First-principles data

We ran r²SCAN+rVV10 on KHCl₂ (P2₁/m) and found that its atomic volume is 25 Å3/atom.
When B1 potassium bromide (+3% strain along the [111] axis, no transverse cell relaxation) is calculated with evGW0@r²SCAN, the calculated smallest direct gap is 7.653 eV. Experiment gives unstrained KBr (Fm-3m) a band gap of 7.4 eV.
When GdOCl (P4/nmm) (+3% uniaxial strain along [001]) is calculated with optB86b-vdW+U+SOC, the maximum spin magnetic moment on a single atom is 6.803 μB and the largest magnitude of the atomic orbital moment μ_L is 0.009 μB.
When NbMnGa (I4mm) (lattice fixed to that of VMnGa) is calculated with r2SCAN, the mean density of states in a window of roughly ±0.2 eV centred on E_F is 0.866 states/eV per atom and the average Fermi velocity is 2.573 10⁵ m/s.
When TiWO₅ (Pmc2₁) (uniaxial strain ε = +1.5% along [100]) is calculated with PBEsol, the atomic volume is 16 Å3/atom.
When BaCuCrF₆ (C2) is calculated with MS2, the net spin moment is 0.3 Bohr magnetons per atom.
When Ti₃Ga (I4/mmm) is calculated with WC, the mean density of states in a window of roughly ±0.2 eV centred on E_F is 0.959 states/eV per atom and the average Fermi velocity is 2.483 10⁵ m/s.
We ran N12 on Y2Ir2Co (Immm) (at 5 GPa) and found that its atomic volume is 18 Å3/atom.
When PdNb₂Te₆ (C2/m) (uniaxial strain ε = -3% along [010]) is calculated with r²SCAN+rVV10, the atomic volume is 27 Å3/atom.
We ran HSE06 on Co₂Pt₂Ni₃ (C2/m) (uniaxial strain ε = +2.4% along [010]) (remark: doubtful: it relaxed to a cell whose proportions differ from the given one's by over 8%) and found that its calculated E_g is 0.0 eV.
When C₁₄H₄S₁₂ (P2₁) is calculated with LDA, the calculated E_g is 1.1 eV.
We ran r²SCAN+D3(BJ) on NbW₂S₂Se₄ (P3m1) and found that its mean density of states in a window of roughly ±0.2 eV centred on E_F is 0.352 states/eV per atom.
We ran PBEsol on Li₃VO₄ (lithium orthovanadate) (C2/m) and found that its B_0 is 111 GPa.
We ran revTPSS on Ge₂Sb₂Se₅ (P3̄m1) (P3̄m1 ordered phase, 43% dissimilar pairs) (remark: doubtful: it includes the strain energy of another functional's geometry) and found that its energy per atom referenced to the P3̄m1-ordered phase with 29% unlike pairs is 17.65 meV per atom.
When CuGaSeS (P-4) is calculated with r2SCAN, the electron effective mass is 0.12 m_0.
When Ti₅Si (R32) is calculated with PET-OMAD-S (machine-learned potential), the atomic volume is 16 Å3/atom.
When Ag2SiSe2S (Cmc21) is calculated with HSE06, the formation energy from the elements is -0.4 eV atom⁻¹.
When Cl (chlorine) (Cmce) (at 6 GPa) is calculated with GW (G0W0@HSE06), the calculated E_g is 5.6 eV.
When NbSi₃C₄ (Amm2) (at 6 GPa) is calculated with GFN1-xTB (tight binding), the mean density of states in a window of roughly ±0.2 eV centred on E_F is 0.743 states/eV per atom.
We ran r2SCAN on ordered NiS₀.₅Se₀.₅ (I4̄m2) and found that its atomic volume is 17 Å3/atom.
When W₂GaC (P6₃/mmc) is calculated with MS1, the atomic volume is 13 Å3/atom.
When V₂RuPt₃Si₄ (P4̄m2) (at 15 GPa) is calculated with r²SCAN+SOC, the net spin moment is 0.3 Bohr magnetons per atom.
We ran PBEsol on SrMgLa2O5 (Immm) and found that its lowest q = 0 optical phonon frequency ν_opt (minus sign if imaginary) is -73.39 cm-1.
We ran PET-OMAD-S (machine-learned potential) on B2 PdAl (Pm3̄m) and found that its longitudinal sound velocity v_l (polycrystalline) is 5.344 km/s, its polycrystalline transverse sound velocity is 2.605 km/s and its Θ_D (elastic) is 360.8 K.